Computed values

Q: What does PET-OMAD-S (machine-learned potential) give for a neutral Rh-site vacancy (V_{Rh}) in Zr₂MoRh₃ (R3̄m) (24-atom cell, from the pure elements)?
A: The formation energy E_f is 2.68 eV.

Task: estimate the MS2 result for a (0001) slab of alpha-quartz SiO₂ (9.1 Å film).
Answer: CBM depth below vacuum 4.47 eV
As measured, SiO2 (amorphous) has an electron affinity of 0.9 eV (298 K).

Q: What does PBE+D3 give for a 2D sheet of GaS (R3̄m) (3 layers)?
A: The calculated bandgap is 1.97 eV.
In experiments on GaS (3-layer polytype, R-3m), the band gap is 2.55 eV (film, room-temperature photoluminescence).

Task: estimate the PW91 result for a (100) film of Pd3In (about 8 Å thick ({110} on the underlying tetragonal axes), with Tl for the outermost In).
Answer: mean density of states in a window of roughly ±0.2 eV centred on EF 0.594 states/eV per atom

Q: What does r²SCAN give for AgCu2Sn (P21/m) (remark: doubtful: it includes the strain energy of another functional's geometry)?
A: The formation enthalpy is 0.10 eV per atom.

Task: estimate the GGA-PBEsol result for the (001) surface of ReSTe (F-43m) (5.0 Å film).
Answer: E_surf 0.67 J/m²

Task: estimate the LDA result for a (110) slab of hawleyite (CdS) (6.2 Å film).
Answer: CBM depth below vacuum 4.47 eV
Experimentally, CdS (P63mc) has an electron affinity of 4.5 eV.

Task: estimate the GGA-PBEsol result for a substitutional Cl impurity at the B site (Cl_{B}) in YB₂C₂ (P4/mbm) (1 in 16).
Answer: energy of substitution 5.43 eV

Task: estimate the LDA (VWN) result for CdI2-type FeBr₂.
Answer: total magnetic moment per atom 1.33 Bohr magnetons per atom
Measurements on FeBr2 (P-3m1) find a saturation moment per atom of 1.416 μB (in a saturating field, 4.2 K, magnetization above the metamagnetic transition at 3.15 T).

Task: estimate the r²SCAN result for NbNiAl2 (I-4m2).
Answer: mean density of states in a window of roughly ±0.2 eV centred on EF 0.813 states/eV per atom and average electron speed at the Fermi level 3.075 10⁵ m/s

Task: estimate the PBE+D3 result for CaMgCl4 (C2/m) (remark: doubtful: it includes the strain energy of another functional's geometry).
Answer: ΔH_mix relative to MgCl₂ (P3̄m1) and CaCl₂ (P3̄m1) 22.47 meV atom⁻¹

Q: What does HSE06@PBE give for a (001) slab of anatase HfO₂ (I4₁/amd) (13.1 Å film)?
A: The CBM depth below vacuum is 1.70 eV.
As measured, HfO2 (phase not stated) has an electron affinity of 2.5 eV.